Formula & Symmetry & Case & Theory & Remark & Result & experiment \\
\hline
fluorite-type Ga2Pt & - & -2% isotropic strain within the (110) plane & DFT-LDA & - & N(E) within ~0.2 eV of EF 0.370 states/eV per atom; mean carrier speed at the Fermi energy 10.62 10⁵ m/s; mean in-plane stress σ∥ (positive = tensile) -3.159 GPa & - \\
D022 Al3Ti & I4/mmm & - & vdW-DF-cx & - & N(E) within ~0.2 eV of EF 0.430 states/eV per atom; mean carrier speed at the Fermi energy 4.730 10⁵ m/s & - \\
rhombohedral Li5Zn2 & R-3m & - & DFT-LDA & - & N(E) within ~0.2 eV of EF 0.425 states/eV per atom & - \\
rock-salt HfN & - & -0.8% [110] uniaxial strain & DFT (r2SCAN) & - & N(E) within ~0.2 eV of EF 0.295 states/eV per atom; mean carrier speed at the Fermi energy 11.15 10⁵ m/s; direction-averaged Drude plasma frequency 9.336 eV; product of resistivity and electron mean free path, averaged over directions 6.603 10⁻¹⁶ Ω m²; strain energy per atom 0.901 meV/atom; uniaxial tensile stress (negative in compression) -3.057 GPa & HfN (Fm-3m): plasma energy = 8.09 eV (film, 295 K, Drude-Lorentz fit to published optical spectra) \\
cubic Ba & Im-3m & 4.5 GPa & DFT-LDA & doubtful & N(E) within ~0.2 eV of EF 0.952 states/eV per atom & - \\
half-Heusler MgPdSb & F-43m & - & revTPSS & - & N(E) within ~0.2 eV of EF 0.404 states/eV per atom; mean carrier speed at the Fermi energy 8.336 10⁵ m/s & - \\
tetragonal Co2RhTa & P4/mmm & - & DFT-LDA & - & N(E) within ~0.2 eV of EF 0.841 states/eV per atom; mean carrier speed at the Fermi energy 3.195 10⁵ m/s & - \\
NiAs-type NiSe & - & - & r2SCAN+rVV10 & - & N(E) within ~0.2 eV of EF 0.619 states/eV per atom; mean carrier speed at the Fermi energy 4.097 10⁵ m/s & - \\
MoPt & Pmma & - & PW91 & - & N(E) within ~0.2 eV of EF 0.766 states/eV per atom; mean carrier speed at the Fermi energy 3.643 10⁵ m/s & - \\
hexagonal NW & P-6m2 & using the WC cell parameters & DFT (r2SCAN) & - & N(E) within ~0.2 eV of EF 0.493 states/eV per atom; mean carrier speed at the Fermi energy 7.162 10⁵ m/s; direction-averaged Drude plasma frequency 8.078 eV; basal-plane Drude plasma energy ħω_p 7.768 eV; Drude plasma energy ħω_p along the c axis 8.665 eV; product of resistivity and electron mean free path, averaged over directions 5.611 10⁻¹⁶ Ω m² & - \\
trigonal C2NbSi & P3m1 & - & DFT (r2SCAN) & doubtful: the average over energy may be far from the value at the Fermi level itself, and can even change the other way & N(E) within ~0.2 eV of EF 0.587 states/eV per atom & - \\
trigonal Al2CNTi4 & P-3m1 & - & DFT (PBEsol) & - & N(E) within ~0.2 eV of EF 0.449 states/eV per atom & - \\
rhombohedral Al2NP & R-3m & - & RPBE & - & N(E) within ~0.2 eV of EF 0.199 states/eV per atom; mean carrier speed at the Fermi energy 8.057 10⁵ m/s; direction-averaged Drude plasma frequency 5.486 eV; basal-plane Drude plasma energy ħω_p 5.943 eV; Drude plasma energy ħω_p along the c axis 4.433 eV; product of resistivity and electron mean free path, averaged over directions 14.14 10⁻¹⁶ Ω m² & - \\
rock-salt BP & - & - & DFT (PBE) & - & N(E) within ~0.2 eV of EF 0.373 states/eV per atom; mean carrier speed at the Fermi energy 10.97 10⁵ m/s & - \\
hexagonal Ti & P6/mmm & - & DFT (PBE) & - & N(E) within ~0.2 eV of EF 0.970 states/eV per atom; mean carrier speed at the Fermi energy 2.150 10⁵ m/s & - \\
Pt & Fm-3m & -2.4% uniaxial strain along [110], other dimensions held & DFT (r2SCAN) & - & N(E) within ~0.2 eV of EF 1.663 states/eV per atom; mean carrier speed at the Fermi energy 4.511 10⁵ m/s; direction-averaged Drude plasma frequency 9.134 eV; product of resistivity and electron mean free path, averaged over directions 3.576 10⁻¹⁶ Ω m²; strain energy per atom 10.44 meV/atom; uniaxial tensile stress (negative in compression) -9.802 GPa & unstrained Pt (Fm-3m): plasma energy = 5.15 eV (Drude fit by eye to infrared optical constants) \\
WC-type MoP & - & 8 GPa & WC & - & N(E) within ~0.2 eV of EF 0.361 states/eV per atom; mean carrier speed at the Fermi energy 6.591 10⁵ m/s & - \\
cubic InNb3 & Pm-3n & - & DFT (PBE) & - & N(E) within ~0.2 eV of EF 1.606 states/eV per atom & - \\
B2 CaPd & - & - & DFT (PBEsol) & - & N(E) within ~0.2 eV of EF 0.400 states/eV per atom; modulus of rigidity (Hill average) 21.08 GPa; VRH-averaged elastic modulus E 56.98 GPa; elastic stiffness c11 79.96 GPa; elastic stiffness c12 55.87 GPa; elastic stiffness c44 30.68 GPa & - \\
NbRhCoAl & P4mm & - & WC & - & N(E) within ~0.2 eV of EF 0.653 states/eV per atom; mean carrier speed at the Fermi energy 4.269 10⁵ m/s & - \\
orthorhombic BaGe & Cmcm & using the BaSi cell parameters & DFT (PBEsol) & - & N(E) within ~0.2 eV of EF 0.372 states/eV per atom; mean carrier speed at the Fermi energy 3.504 10⁵ m/s; direction-averaged Drude plasma frequency 2.171 eV; product of resistivity and electron mean free path, averaged over directions 44.01 10⁻¹⁶ Ω m² & - \\
hexagonal N2NbV & P-6m2 & - & DFT-LDA & - & N(E) within ~0.2 eV of EF 0.310 states/eV per atom; mean carrier speed at the Fermi energy 3.323 10⁵ m/s & - \\
body-centered cubic Mo & - & [110], [001] shear strain component = +1.5% & DFT (PBEsol) & - & N(E) within ~0.2 eV of EF 0.621 states/eV per atom; mean carrier speed at the Fermi energy 8.056 10⁵ m/s; direction-averaged Drude plasma frequency 8.868 eV; product of resistivity and electron mean free path, averaged over directions 5.825 10⁻¹⁶ Ω m²; strain energy per atom 1.252 meV/atom; shearing stress 1.739 GPa & Mo (Im-3m): product of resistivity and mean free path = 7.7 10⁻¹⁶ Ω m² (film, 295 K, by Fuchs' model, Fuchs-Sondheimer fit of resistivity against thickness); unstrained Mo (Im-3m): plasma energy = 7.2 eV (295 K, Drude fit) \\
rock-salt LaSe & Fm-3m & +1.5% biaxial strain in the (001) plane & DFT (r2SCAN) & - & N(E) within ~0.2 eV of EF 0.586 states/eV per atom; mean carrier speed at the Fermi energy 7.019 10⁵ m/s; direction-averaged Drude plasma frequency 5.542 eV; basal-plane Drude plasma energy ħω_p 5.471 eV; Drude plasma energy ħω_p along the c axis 5.681 eV; product of resistivity and electron mean free path, averaged over directions 12.06 10⁻¹⁶ Ω m² & - \\
cubic AlCu2Nb & Fm-3m & - & BLYP & - & N(E) within ~0.2 eV of EF 0.747 states/eV per atom; mean carrier speed at the Fermi energy 2.924 10⁵ m/s & - \\
Cr3Si-type PtV3 & - & - & LDA (VWN) & - & N(E) within ~0.2 eV of EF 1.349 states/eV per atom & - \\
δ-H2Ti & - & +2% isotropic strain within the (001) plane & DFT (PBE) & - & N(E) within ~0.2 eV of EF 0.455 states/eV per atom; direction-averaged Drude plasma frequency 2.999 eV; basal-plane Drude plasma energy ħω_p 2.958 eV; Drude plasma energy ħω_p along the c axis 3.078 eV; product of resistivity and electron mean free path, averaged over directions 14.76 10⁻¹⁶ Ω m²; ab-plane ρ × λ 15.19 10⁻¹⁶ Ω m² & - \\
tetragonal AlRu2Ti & P4/mmm & - & PW91 & - & N(E) within ~0.2 eV of EF 0.624 states/eV per atom; mean carrier speed at the Fermi energy 3.846 10⁵ m/s & - \\
B2 RuAl & Pm-3m & -3% biaxial strain in the (001) plane, other dimensions held & DFT (PBE) & - & N(E) within ~0.2 eV of EF 0.733 states/eV per atom; mean carrier speed at the Fermi energy 5.880 10⁵ m/s; direction-averaged Drude plasma frequency 8.087 eV; basal-plane Drude plasma energy ħω_p 8.082 eV; Drude plasma energy ħω_p along the c axis 8.098 eV; product of resistivity and electron mean free path, averaged over directions 5.424 10⁻¹⁶ Ω m² & - \\
cubic MoW3 & Pm-3m & - & DFT (PBEsol) & - & N(E) within ~0.2 eV of EF 1.245 states/eV per atom; mean carrier speed at the Fermi energy 4.391 10⁵ m/s & - \\
hexagonal close-packed Zn & - & - & DFT (r2SCAN) & - & N(E) within ~0.2 eV of EF 0.179 states/eV per atom; mean carrier speed at the Fermi energy 15.42 10⁵ m/s & - \\
RhO2 & P42/mnm & - & PBE+SOC & - & N(E) within ~0.2 eV of EF 0.602 states/eV per atom & - \\